crystal, space group, system, method, result, measured
hcp Al, P63/mmc, -, SevenNet-l3i5 (machine-learned potential), volume 16.5 Å3/atom, Al (Fm-3m): volume 16.41 Å³/atom (diffraction)
rhombohedral Sb2SeTe2, R3m, "under uniaxial strain of +1% in the [1-100] direction, other dimensions fixed", PBE+D3(BJ), total energy per atom referenced to zero strain 0.743 meV per atom; uniaxial tensile stress (negative in compression) 0.827 GPa, -
tetragonal FePtNi6, P4/mmm, -, DFT (LDA), electronic density of states near the Fermi level (within about 0.2 eV) 1.294 states/eV per atom; spin polarization ratio near the Fermi energy -56.72 %; largest atomic spin magnetic moment 2.687 Bohr magnetons, -
hexagonal La2SSe2, P-6m2, under biaxial strain of -2.4% in the (10-10) plane, DFT (r2SCAN), total energy per atom referenced to zero strain 9.162 meV per atom; mean in-plane stress (negative in compression) -1.785 GPa, -
monoclinic LiAg3Cl4, C2/m, "(001)-plane biaxial strain: +3%, cell clamped out of plane", DFT-PBE, nearest-neighbor distance averaged over all atoms 2.736 Å; shortest Li nearest-neighbour distance 2.693 Å; maximum first-shell bond length around lithium 2.759 Å, -
orthorhombic CoAg3, Cmmm, -, DFT-PBEsol, total magnetic moment per atom 0.42 μ_B/atom, -
h-BN, P63/mmc, at 3 GPa, rev-vdW-DF2, volume 8.4 Å3/atom, BN (P63/mmc) at ambient pressure: volume 9.04 Å³/atom (diffraction)
tetragonal Hg6S5Se, P-4m2, -, PET-OMAD-S+D3(BJ) (machine-learned potential), volume 25.1 Å3/atom, -
PrBi2O4I, P4/mmm, -, DFT (r2SCAN), electronic density of states near the Fermi level (within about 0.2 eV) 0.288 states/eV per atom; spin polarization ratio near the Fermi energy 94.30 %; largest atomic spin magnetic moment 1.765 Bohr magnetons, -
monoclinic MgGeO2, C2/m, at 10 gigapascals, rev-vdW-DF2, calculated band gap Eg 2.18 eV, -
trigonal Al6P3As2Sb, P3m1, keeping the Ga6P3As2Sb lattice, DFT-PBE, nearest-neighbor distance averaged over all atoms 2.438 Å; mean distance between the aluminum site and the 4 closest atoms 2.474 Å, -
trigonal VWCrN3, P3m1, -, MACE-MPA-0 (machine-learned potential), lowest zone-center optical phonon frequency (negative if imaginary) 113.2 cm-1, -
orthorhombic perovskite ScAlO3, -, uniaxial [001] strain of +1.5%, MACE-MPA-0 (machine-learned potential), total energy per atom referenced to zero strain 1.955 meV per atom; uniaxial tensile stress (negative in compression) 4.407 GPa, -
ZnRuP2, R3m, +0.8% biaxial strain in the (0001) plane, DFT-PBEsol, a-axis length 3.752 Å; c-axis lattice parameter 18.27 Å; ρ_calc 5.109 g/cm³; nearest-neighbor distance averaged over all atoms 2.262 Å; shortest Zn nearest-neighbour distance 2.321 Å; maximum first-shell bond length around zinc 2.402 Å, -
trigonal WSeTe, P3m1, -, hybrid DFT (HSE06), calculated minimum direct band gap 0.942 eV, -
zinc-blende Si0.5Ge0.5, -, -, optB88-vdW, calculated band gap Eg 0.72 eV, "Si0.5Ge0.5 (alloy, amorphous): optical gap 1.43 eV (film, hydrogenated a-Si,Ge:H, about 50 at.% Ge, magnetron sputtered, Tauc plot)"
tetragonal MgZrO3, P4mm, -, DFT (r2SCAN), volume 14.2 Å3/atom, -
orthorhombic ordered Zr0.25Ti0.75O2, C222, -, DFT-PBE, a-axis length 5.448 Å; lattice constant b 10.03 Å; c-axis lattice parameter 5.456 Å; ρ_calc 4.042 g/cm³; nearest-neighbor distance averaged over all atoms 1.956 Å; shortest O nearest-neighbour distance 1.926 Å, -
monoclinic ordered Ga0.5Al1.5Se3, Cm, -, SevenNet-0 (machine-learned potential), bulk modulus 53 GPa, -
SnSiSe4, P2, -, DFT-PBE, volume 30.1 Å3/atom, -
wurtzite CdTe, P63mc, -, hybrid DFT (HSE06), calculated band gap Eg 1.17 eV, "CdTe (P63mc): band gap 1.47 eV (film, UV-Vis absorption)"
rock-salt AlN, -, -, MACE-MPA-0 (machine-learned potential), shear modulus (VRH average) 222.4 GPa; aggregate Young's modulus Y (VRH) 514.0 GPa; single-crystal elastic constant C11 445.2 GPa; single-crystal elastic constant C12 150.5 GPa; single-crystal elastic constant C44 293.2 GPa; Hill-averaged Poisson ratio 0.156, "AlN (P63mc): shear modulus 130 GPa (polycrystal, ultrasonic), Poisson's ratio 0.24 (ceramic, substrate material); AlN (phase not stated): Young's modulus 320 GPa (298 K, sintered engineering ceramic, bending)"
monoclinic ordered CsAg2Cl2I0.5Br0.5, Pm, uniaxial [001] strain of -1.6%, DFT-PBEsol, maximum first-shell bond length around silver 2.910 Å; mean ε_trans 0.413 %, -
tetragonal LiCr2InF8, I422, antiferromagnetic order between adjacent (101) planes, DFT-PBE, largest atomic spin magnetic moment 3.030 Bohr magnetons; total energy with respect to the ferromagnetically initialized calculation -2.98 meV per Cr atom, -